rev-vdW-DF2 run on ordered NbAs0.5P0.5 (010) surface (Imm2, #44), thickness t = 3.4 Å (remark: doubtful: it includes the strain energy of another functional's geometry) finished: surface energy γ = 2.08 J m-2
DFT (PBEsol) run on lithium hexafluorotitanate (001) surface (P4_2/mnm, #136), thickness t = 13.4 Å finished: electron affinity (EA) = 3.62 eV
DFT (PBEsol) run on ordered LiCd0.5Zn0.5P (11-20) surface (R3m, #160), thickness t = 6.3 Å (remark: doubtful: it includes the strain energy of another functional's geometry) finished: surface energy γ = 0.67 J m-2
DFT (PBEsol) run on ordered Sc0.5In0.5N (11-20) surface (P3m1, #156), thickness t = 3.5 Å finished: ionization energy = 4.55 eV
revTPSS run on ZrSn3S8 (C2/m), sheet, 1 layer finished: ionization energy = 6.69 eV
DFT (PBE) run on InAlN2 (R3m), neutral Al vacancy, 28-atom cell, from the pure elements finished: E_form = 8.10 eV
DFT (PBEsol) run on CuNbO3 (11-20) surface (R-3c, #167), thickness t = 10.3 Å finished: surface energy γ = 0.74 J m-2
DFT (PBE) run on In2GaAlO6 (R-3) finished: conduction-band effective mass = 0.23 mₑ
HSE06 hybrid DFT run on CdHgSe3Zn (11-20) surface (P3m1, #156), thickness t = 8.4 Å finished: electron affinity (EA) = 4.10 eV
r2SCAN meta-GGA run on Se6Sn2Ti (C2/m, #12) finished: density of electronic states g(E) within roughly 0.2 eV on either side of the Fermi level = 0.205 states/eV per atom
DFT (PBE) run on Al3CoCuRu (010) surface (Amm2, #38), thickness t = 6.2 Å finished: mean nearest-neighbour distance = 2.506 Å, distance between the top and bottom atomic planes of the slab = 4.600 Å, minimum atomic pair distance r_min = 2.430 Å
EAM (force field) run on CoMo3Ta3W2 (R3, #146) finished: B0 = 219 GPa
MACE-MPA-0+D3(BJ) (machine-learned potential) run on ordered Cd0.5Zn0.5O (P3m1, #156) finished: average volume per atom = 14.2 A^3/atom
DFT (PBE) run on ordered In0.25Ga0.75Sb0.25As0.75 (Amm2, #38) (remark: doubtful) finished: arithmetic mean of the Voigt and Reuss shear moduli = 30.28 GPa, Hill Young's modulus EH = 76.19 GPa, polycrystalline Poisson's ratio ν (Hill average) = 0.258, HV (empirical estimate) = 4.572 GPa, longitudinal wave velocity of the polycrystalline aggregate = 4.236 km/s, vt (polycrystal) = 2.419 km/s
HSE06 hybrid DFT run on Sr2H3I (P-3m1), neutral Cu interstitial, 24-atom cell (remark: doubtful) finished: total spin magnetic moment of the cell = 0.000 Bohr magnetons, largest atomic spin magnetic moment = 0.000 Bohr magnetons
DFT-LDA run on CrSb2Ti, (10-10) slab, approximately 14 Å thick, with As on the outermost Sb sites finished: theoretical Eg = 0.00 eV
DFT (PBEsol) run on Al2LaO6Y (R32, #155), point defect Pb_Al, substitution level 1/8 finished: total spin magnetic moment of the cell = 0.999 Bohr magnetons, largest atomic spin magnetic moment = 0.266 Bohr magnetons
DFT-LDA run on Hf2Ru2AsP (P-6), Si substituting for As (next to 6 Hf and 3 Ru), 1 in 6 finished: unit-cell edge length a = 6.374 Å, cell length c = 7.654 Å, average distance from the dopant site to its 9 nearest neighbors = 2.621 Å, volume change per atom = -0.198 %
DFT-LDA run on CdI2-type ferrous iodide, atomically thin sheet, 1-layer (remark: not the ground state) finished: density of electronic states g(E) within roughly 0.2 eV on either side of the Fermi level = 1.294 states/eV per atom, spin polarisation of the electronic states near the Fermi level = -99.32 %, largest atomic spin magnetic moment = 3.450 Bohr magnetons
PBE+D3(BJ) run on S2SnTe2Ti (P3m1, #156), point defect P_S (next to 3 Sn), substitution level 1/8 finished: substitution energy = 1.03 eV
DFT-LDA run on ordered In0.5Al1.5O3 (R3, #146), point defect Sn_In, substitution level 1/4 (remark: doubtful) finished: total spin magnetic moment of the cell = 0.499 Bohr magnetons, largest atomic spin magnetic moment = 0.167 Bohr magnetons
LDA+SOC run on orthorhombic GeS (Pnma), sheet, 2 layers finished: electron affinity (EA) = 3.75 eV [measured: GeS (Pnma): electron affinity = 4.11 eV (photoemission ionisation energy minus band gap)]
PET-MAD-S 1.6+D3(BJ) (machine-learned potential) run on Cd6SSe5 (P3m1, #156), point defect As_Se (site 3 of 5), substitution level 1/15 finished: substitution energy = 1.98 eV
DFT (PBEsol) run on B2 TiOs (Pm-3m), (110) surface, 10.8 Å film finished: mean nearest-neighbour distance = 2.598 Å, distance between the top and bottom atomic planes of the slab = 8.705 Å, minimum atomic pair distance r_min = 2.525 Å
rVV10 run on CuPt-type GaAs0.5Sb0.5 (11-20) surface, thickness t = 8.3 Å finished: electron affinity (EA) = 4.15 eV
r2SCAN meta-GGA run on zincblende Si0.5Ge0.5 (110) surface, 3.9 Å slab, dangling bonds saturated with H finished: excess energy per unit surface area vs. the bulk and free H2 molecules = 0.216 J m-2
mBJ run on ordered Mg0.5Cd0.5GaAlO4 (Imm2, #44), neutral point defect Mg_Al, periodic cell with 28 atoms finished: total spin magnetic moment of the cell = 1 Bohr magnetons, largest atomic spin magnetic moment = 0.302 Bohr magnetons
rev-vdW-DF2 run on WMo3TeS4Se3 (Pm) finished: formation energy per atom = -0.77 eV atom⁻¹
PBEsol+U run on Li2Mn3NbO8 (C2/m) finished: largest atomic spin magnetic moment = 3.805 Bohr magnetons
DFT (PBEsol) run on AuSn, (10-10) slab, approximately 8 Å thick, with Cu on the outermost Sn sites (remark: doubtful) finished: thickness between the outermost atoms = 3.279 Å
PBE+U run on HfVO4 (P21), neutral Li interstitial, 24-atom cell (remark: doubtful) finished: theoretical largest gap near EF = 0.643 eV
HSEsol run on SnSi3 (P3m1), (11-20) surface, 6.0 Å film, hydrogen-capped finished: ionization energy = 5.54 eV